PtAu2 (R-3m) by r2SCAN => nearest neighbours (Au–Au) 2.84 Å, nearest neighbours (Pt–Pt) 2.84 Å
PbUCl6 (No. 163) by r2SCAN+U => electron density of states mass 9.2 m_e, effective density of conduction states at 300 K 7e+20 per cm³, distance to the next conduction band of its spin 0.00 eV, distance to the conduction bottom of the other spin 0.98 eV, hole mass 6.3 m_e, hole density of states mass 4.5 m_e
Mn3N2 (R-3c) by r2SCAN => energy of formation -0.47 eV per atom [measured: Mn3N2 (I4/mmm): formation enthalpy -194 kJ/mol (give or take 0.016, for the composition Mn₃N₁.₉₅, by oxide melt solution calorimetry)]
Rb2H7P3O9 (No. 2) by r2SCAN shifted to the HSE06 gap => refractive index at 589 nm (at 45° from c) 1.49, refractive index at 589 nm (at 31° from b) 1.50, refractive index at 589 nm (at 43° from a) 1.53